Computed values

zirconium digermanide (No. 70) by PET-OMAD-S (machine-learned potential) => volume 17.6 Å³/atom; vs observed: ZrGe2 (Cmcm): volume 17.78 Å³/atom (diffraction)
CuAu-ordered Ga2PAs (P-4m2), +1% biaxial strain in the (100) plane by GFN1-xTB (tight binding) => volume 23.5 Å³/atom